Compound & Space group & experiment & Method & Result \\
\hline
BaRhZn$_{2}$Ga & P4/mmm, No. 123 & - & r2SCAN & highest NQR line (Zn) 12.2 MHz; field gradient Vzz (Ga) -19.7 ×10²¹ V/m²; field gradient's asymmetry (Ga) 0.00; quadrupole coupling size (Ga) 81.5 MHz; highest NQR line (Ga) 40.7 MHz \\
K$_{5}$AuP$_{2}$ & P6$_{3}$/mmc, No. 194 & volume 32.18 Å³/atom (diffraction) & r²SCAN+rVV10 & volume 31.6 Å³/atom \\
Bi$_{4}$Ru$_{2}$O$_{11}$ & P-1, No. 2 & - & r2SCAN & elastic constant (C11) 204 GPa; elastic constant (C12) 81.4 GPa; elastic constant (C13) 49.7 GPa; elastic constant (C22) 243 GPa; elastic constant (C23) 61.4 GPa; elastic constant (C33) 184 GPa \\
MnSnVCl$_{6}$ & P-31c, No. 163 & - & r²SCAN+U+rVV10 & mean electron effective mass 1.10 m_e \\
Ca5Sn2Bi6 & Pbam & - & r²SCAN+rVV10 & band centre from the Fermi level (filled shells, Bi 6p) -2.36 eV \\
Ni$_{2}$Pd$_{9}$Zn & P4/mmm, No. 123 & - & r2SCAN & mean Bader charge (Ni) 0.36 e; mean Bader charge (Pd) -0.15 e; mean Bader charge (Zn) 0.58 e \\
Mn$_{6}$Ge$_{2}$N & P-4m2, No. 115 & - & r2SCAN & mean Bader charge (Mn) 0.60 e; mean Bader charge (Ge) -0.96 e; mean Bader charge (N) -1.69 e \\
Ti3ZnC2 & P63/mmc & - & r2SCAN & interband ε2 (0.5 eV) 58; interband ε2 (0.75 eV) 48; interband ε2 (1 eV) 32; interband ε2 (1.25 eV) 24; interband ε2 (1.5 eV) 17; interband ε2 (2 eV) 12 \\
Hf2ZrGa & P4/mmm & - & r2SCAN & formation energy -0.28 eV/atom \\
Ca$_{2}$ScRhO$_{6}$ & P2$_{1}$/c, No. 14 & - & r2SCAN & shear modulus 79.7 GPa; Young's modulus 206 GPa; Poisson ratio 0.29; density 4.57 g/cm³; hydrostatic bulk modulus 167 GPa; universal anisotropy index 0.16 \\
Ti$_{4}$In & Immm, No. 71 & - & r2SCAN & shear modulus 44.2 GPa; Young's modulus 117 GPa; Poisson ratio 0.32; density 5.57 g/cm³; hydrostatic bulk modulus 106 GPa; universal anisotropy index 6.0 \\
ordered MgSe$_{0.5}$S$_{0.5}$ & I-42d, No. 122 & - & r2SCAN & electron density of states mass 0.25 m_e; effective density of conduction states at 300 K 3.1e+18 per cm³; distance to the next conduction band 0.31 eV; hole mass 1.7 m_e; hole density of states mass 3.2 m_e; effective density of valence states at 300 K 1.4e+20 per cm³ \\
Ca2Pt3O8 & C2/m & - & r2SCAN & electron mass (along b) 1.2 m_e; electron mass (at 16° from a) 2.6 m_e; electron mass (at 16° from the normal to the ab plane) 6.1 m_e \\
Zr$_{4}$AgAu$_{3}$ & P4mm, No. 99 & - & r2SCAN & states at Fermi level with spin-orbit coupling 0.52 per eV per atom \\
C8H9NOS & P-1 & - & r²SCAN+rVV10 shifted to the HSE06 gap & refractive index at long wavelengths 1.81; electronic permittivity 3.28; refractive index at 589 nm 1.86; birefringence at long wavelengths 0.381; birefringence at 589 nm 0.439; Abbe number 22 \\
TiIr$_{4}$Zn$_{2}$Ga & P4/mmm, No. 123 & - & r2SCAN & interband ε2 (3 eV) 22; interband ε2 (5 eV) 9.0 \\